DFT results

Calculations on Zn₃STe₂ (C222) (-2.4% equibiaxial strain in (001)) with HSE06@PBE yield a computed bandgap of 2.00 eV.
With GW (G0W0@PBEsol), we obtain for carbon dioxide (CO₂) (P3₂21) a computed bandgap of 9.05 eV.
Calculations on ferroelectric lithium tantalate (+0.75% equibiaxial strain in (0001)) with r2SCAN0 yield a computed bandgap of 6.34 eV. Experimentally, unstrained LiTaO3 (R3c) has a band gap of 4.7 eV.
Calculations on bcc strontium ((001) plane strained biaxially by +1.6%, remaining dimensions unchanged) with PBEsol yield a computed bandgap of 0.00 eV. As measured, unstrained Sr (fcc, Fm-3m) has a band gap of 0 eV (a metal, no gap).
Calculations on InB₅P₆ (Amm2) with rev-vdW-DF2 yield a computed bandgap of 0.00 eV.
Calculations on Ta₂RuFe (P4/mmm) (in the unit cell of V₂RuFe) with RPBE yield a computed bandgap of 0.00 eV.
Calculations on WMoS₃Se (P3m1) (+1% equibiaxial strain in (0001)) with GW (G0W0@LDA) (remark: doubtful) yield a computed bandgap of 1.29 eV.
Calculations on AuSb2GaTe5 (P-3m1) (P-3m1 order with 33% unlike pairs) with rVV10 yield a computed bandgap of 0.00 eV.
With PBE+D3, we obtain for In₄P₂AsSb (R3m) (+1.6% equibiaxial strain in (0001)) a computed bandgap of 0.00 eV.
With GW (G0W0@PBE), we obtain for hafnium titanate (HfTiO₄) (Pc) a computed bandgap of 4.58 eV. In the lab, HfTiO4 (orthorhombic, Pbcn) shows an optical gap of 3.42 eV (film, annealed, indirect allowed transition, XPS Hf:Ti 0.38:0.62, optical absorption).
With PBEsol+D3(BJ), we obtain for zirconium dioxide (ZrO₂) (Pca2₁) (+1% equibiaxial strain in (100)) a computed bandgap of 3.70 eV. As measured, ZrO2 (phase not stated) has a band gap of 5.8 eV (gate oxide).
Calculations on HfZrTi₂Se₈ (Pm) with HSE06 (remark: doubtful: the step to a band edge, which was taken from another method's bands, may not hold here) yield a computed bandgap of 1.11 eV.
With PBE, we obtain for Ga₅AlN₆ (Cm) (-3.6% strain along the [010] axis, no transverse cell relaxation) a computed bandgap of 2.09 eV.
Calculations on Ti₃Pt₂NiGe₃ (I-4m2) with GW (G0W0@PBEsol) yield a computed bandgap of 0.88 eV.
Calculations on MgZn₃O₄ (Pm) (at 6 GPa) with HSE06@PBE yield a computed bandgap of 3.13 eV. Experimentally, Mg0.25Zn0.75O (alloy, wurtzite, P63mc) has a band gap of 3.8 eV (film, 300 K, optical absorption).
With HSE06, we obtain for KLaTi2O6 (I-42m) a computed bandgap of 3.40 eV.